First-principles data

With optB86b-vdW, we obtain for LiInO2 (space group I41/amd) an energy of formation of -1.86 eV/atom.
With DFT (r2SCAN), we obtain for orthorhombic CaIn$_{7}$Sn (space group #42) a volume of 26.6 Å³/atom.
Calculations on tetragonal ZrMoSb (space group #139) with DFT (r2SCAN) yield a width of the hyperbolic range of photon energy of 0.00 eV, a chroma C* of 3, a lightness L* of 75, a redness a* of -2, a yellowness b* of -2 and a least plasma energy over polarisations of 1.85 eV.
With r2SCAN+rVV10, from the Fermi surface, we obtain for hexagonal K$_{2}$NiP (space group #187) a mean plasma frequency of 3.46 eV.
With DFT (r2SCAN), we obtain for L12 MnZn$_{3}$ a density of 7.54 g/cm³, an energy above competing phases of -24 meV/atom, a cohesive energy of 2.01 eV/atom and a states at Fermi level of 0.37 per eV per atom.
With DFT (r2SCAN), we obtain for monoclinic RbBe$_{2}$F$_{5}$ (space group #5) a density of 2.75 g/cm³.
With hybrid DFT (HSE06), we obtain for monoclinic CsGaO$_{2}$ (space group #15) a theoretical least direct gap of 4.76 eV.
Calculations on tetragonal KAcThTe$_{4}$S$_{2}$ (space group #107) with r2SCAN+rVV10, from the optical spectrum yield a plasma energy of the free electrons of 5.42 eV.
With r2SCAN, from the Fermi surface, we obtain for tetragonal Zr$_{3}$Fe$_{8}$Sn (space group #115) a mean plasma frequency of 2.09 eV.
Calculations on trigonal ThTi$_{2}$O$_{6}$ (space group #162) with hybrid DFT (HSE06) yield a theoretical least direct gap of 4.96 eV.
With isotropic Eliashberg theory in r2SCAN, we obtain for LiZrRuSn (space group F-43m) a superconducting temperature by isotropic Eliashberg theory in r2SCAN of 10.4 K.
Calculations on Li3FeO4 (space group Cmmm) with a learned potential, Reuss's bound at 300 K, on a structure that the potential relaxed and DFT didn't yield a Reuss bulk modulus at 300 K by a learned potential of 99.5 GPa.
In experiments on Li2Ti6O13 (C2/m), the volume is 12.32 Å³/atom (diffraction). With r2SCAN+rVV10, we obtain for Li2Ti6O13 (space group C2/m) a volume of 12.3 Å³/atom.
Calculations on tetragonal PdPtIn$_{4}$ (space group #123) with r2SCAN, from the optical spectrum yield a plasma energy of the free electrons of 7.88 eV.
With DFT (r2SCAN), we obtain for orthorhombic Cs$_{2}$Ag$_{2}$Cd (space group #71) an energy of formation of 0.04 eV/atom.
Calculations on Na2AgVSe4 (space group Pc) with hybrid DFT (HSE06) yield a theoretical band gap of 1.05 eV.
With DFT (r2SCAN), we obtain for monoclinic Ce$_{2}$V$_{2}$C$_{3}$ (space group #12) a highest vibration at Γ, without the longitudinal shift of 630 cm⁻¹, a lowest optical vibration of 115 cm⁻¹ and a root-mean-square frequency of the vibrations of 367 cm⁻¹.
With an optimally tuned hybrid with spin-orbit coupling, we obtain for orthorhombic GaGeP (space group #31) a theoretical band gap of 1.50 eV.
With DFT (r2SCAN), we obtain for BaPbSnO3 (space group P21/m) a density-of-states mass of the electrons of 0.52 mₑ, an electron mass in the lightest direction of 0.28 mₑ, an electron mass in the heaviest direction of 0.61 mₑ, an electrons' distance to the next band at their edge of 0.03 eV, a density-of-states mass of the holes of 0.33 mₑ and a hole mass in the lightest direction of 0.23 mₑ.
Calculations on orthorhombic CaTa$_{2}$S$_{4}$ (space group #44) with DFT (r2SCAN) yield a net moment of 0.00 μB/atom.
In experiments on OsSe2 (Pa-3), the volume is 17.52 Å³/atom (diffraction). With r2SCAN+rVV10, we obtain for orthorhombic OsSe$_{2}$ (space group #58) a volume of 18.4 Å³/atom.
With DFT (r2SCAN), we obtain for cubic AgScSeS (space group #216) a density of 5.31 g/cm³, an energy above competing phases of 60 meV/atom and a cohesive energy of 4.41 eV/atom.
With PBEsol, quasi-harmonic to first order, we obtain for orthorhombic BaPd$_{5}$P$_{3}$ (space group #63) a mean linear thermal expansion at 300 K by PBEsol of 13.3 10⁻⁶/K, a mean linear thermal expansion from 300 to 1000 K by PBEsol of 14.0 10⁻⁶/K, a mean Grüneisen parameter at 300 K by PBEsol of 2.26 and a thermal pressure coefficient at 300 K by PBEsol of 5.20 MPa/K.
Calculations on hexagonal NbSbS$_{2}$ (space group #194) with r2SCAN+rVV10, from the optical spectrum yield a plasma energy of the free electrons of 5.21 eV.